DFT results

DFT (PBEsol) gives HfSi5Ge6 in No. 5 a D_calc of 4.650 g/cc, an average distance from each atom to its closest neighbor of 2.418 angstrom, an a-axis lattice constant of 12.64 angstrom, a b-axis lattice constant of 5.681 angstrom, a lattice parameter c of 7.898 angstrom and a ∠(a, c) of the conventional cell of 108.2 deg. WC predicts that Hf2V2GeSi in P4mm has a computed bandgap of 0.00 eV. DFT (PBEsol) gives MgO in P42/mnm an average volume per atom of 12.4 A^3/atom. In experiments on MgO (Fm-3m), the volume is 9.35 Å³/atom (300 K, diffraction). HSE06@PBE gives KBiO2 in C2/c a computed direct band gap of 2.888 eV. rigid-ion Morse (force field) gives GeTi3O8 in No. 149 (uniaxial strain ∥ [0001]: -4.5%) a minimum optical phonon frequency ω_min at the Γ point (imaginary modes negative) of -45.79 cm-1. HSE06 hybrid DFT gives PZT 50/50 in No. 99 (-1% isotropic strain within the (001) plane) (remark: doubtful: it includes the strain energy of another functional's geometry) an E_strained − E_unstrained of 0.793 meV per atom. PET-OMat-S (machine-learned potential) predicts that Cu2ZnSnSSe3 in No. 8 (+2% isotropic strain within the (001) plane) has an average volume per atom of 23.3 A^3/atom. SevenNet-l3i5 (machine-learned potential) predicts that Ga4P3As in Amm2 (remark: without LO-TO splitting) has a top zone-centre optical mode of 340 cm-1. SevenNet-l3i5 (machine-learned potential) gives FePtNi2 in R-3m (+1% uniaxial strain along [0001]) an average volume per atom of 12.6 A^3/atom. DFT (PBE) predicts that W5Ge3 in P63/mcm has an average volume per atom of 15.6 A^3/atom. DFT (PBE) gives NaAuBr3 in No. 12 (remark: doubtful) an electron band mass of 0.29 m₀. DFT-LDA gives manganese titanate in No. 74 (remark: not the ground state) a heat of formation of -2.65 eV/atom. As measured, MnTiO3 (R-3) has a formation enthalpy of -1359 kJ/mol (298 K, Kubaschewski's thermochemical tables). AM05 predicts that half-Heusler ScPtSb in F-43m has a minimum optical phonon frequency ω_min at the Γ point (imaginary modes negative) of 157.8 cm-1. DFT-LDA gives NbPt2Al3 in Pmc21 a D_calc of 10.41 g/cc, an average distance from each atom to its closest neighbor of 2.545 angstrom, an a-axis lattice constant of 4.113 angstrom, a b-axis lattice constant of 8.179 angstrom, a lattice parameter c of 5.351 angstrom and a mean radius of the first coordination shell around the aluminum site of 2.658 angstrom. GFN1-xTB (tight binding) predicts that ordered Ge0.25Si0.75 in No. 156 ((10-10) biaxial strain, ε_∥ = +2%, ε_⊥ = 0) has an E_strained − E_unstrained of 10.12 meV per atom and a direction-averaged in-plane stress σ_ip (positive for tension) of 3.365 GPa. DFT (PBEsol) predicts that alpha-tungsten trioxide in No. 129 (+2.25% [001] uniaxial strain, lateral dimensions fixed) (remark: without LO-TO splitting) has a top zone-centre optical mode of 1024 cm-1. SCAN gives Co in Fm-3m (spins ferromagnetic) an average volume per atom of 10.8 A^3/atom. Experiment gives Co (Fm-3m) a volume of 11.13 Å³/atom (291 K, diffraction). GFN1-xTB (tight binding) predicts that hexagonal diamond tin has a single-crystal elastic constant C44 of 17.71 GPa, a Poisson's ratio (Voigt–Reuss–Hill average) of 0.340, a Vickers hardness (empirical model) of 3.117 GPa, a v_L (polycrystal) of 3.865 km/s, a polycrystalline shear wave velocity of 1.901 km/s and a Debye temperature from elastic constants of 195.2 K. Experiment gives Sn (I41/amd) a Poisson's ratio of 0.33 (293 K, annealed), a Vickers hardness of 0.049 GPa, a longitudinal speed of sound of 3380 m/s, or 3.38 km/s (293 K) and a transverse speed of sound of 1.67 km/s (298 K). Experiment gives Sn (white) a Debye temperature of 200 K (low temperature limit). PET-OMat-S+D3(BJ) (machine-learned potential) predicts that Al5B2P7 in No. 44 ((001) biaxial strain, ε_∥ = +3%, ε_⊥ = 0) has an E_strained − E_unstrained of 21.18 meV per atom and a direction-averaged in-plane stress σ_ip (positive for tension) of 6.085 GPa. PBEsol+D3(BJ) predicts that Janus SnSSe (+1.2% isotropic strain within the (0001) plane) has a computed bandgap of 0.32 eV. As measured, SnSSe (alloy, P-3m1) has a band gap of 1.59 eV (nanostructure, diffuse reflectance). r2SCAN meta-GGA gives Cs2Bi2Fe2O7 in No. 164 a magnetic moment of 0.00 μB per atom. r2SCAN meta-GGA gives ZrHfN2 in P4/mmm a DOS within ~0.2 eV of E_F of 0.299 states/eV per atom and an avg. Fermi velocity v_F of 10.54 10⁵ m/s. DFT (PBE) predicts that HfSn2SiO8 in No. 65 (-1.5% isotropic strain within the (001) plane) has an electron band mass of 0.28 m₀. GFN1-xTB (tight binding) predicts that GaAl2PAs2 in No. 119 has a B_0 of 65 GPa.